Simulation summary

With r²SCAN, we obtain for A15 Nb3Pb in Pm-3n an atomic volume of 19.2 A^3/atom. In experiments on Nb3Pb (Pm-3n), the volume is 18.96 Å³/atom (diffraction).